Calculated properties

compound & symmetry & case & theory & result & experiment \\
\hline
monoclinic Ge$_{2}$TeSe & Pm & - & DFT (r2SCAN) & volume 26.1 Å³ per atom & - \\
rhombohedral Al$_{2}$Ga$_{3}$As$_{2}$Sb$_{3}$ & R3m & point defect Ge$_{Ga}$ (site 3 of 3), 11.1% Ge substitution & RPBE & theoretical gap between filled and empty levels 0.000 eV & - \\
tetragonal CdRh$_{2}$La$_{2}$(100) slab & P4/mbm & t$_{film}$ = 3.8 Å & DFT-PBEsol & work function 2.75 eV & - \\
shandite Sn$_{2}$Ni$_{3}$S$_{2}$ & - & - & SevenNet-l3i5 (machine-learned potential) & volume 16.9 Å³ per atom & volume 16.19 Å³/atom (diffraction) \\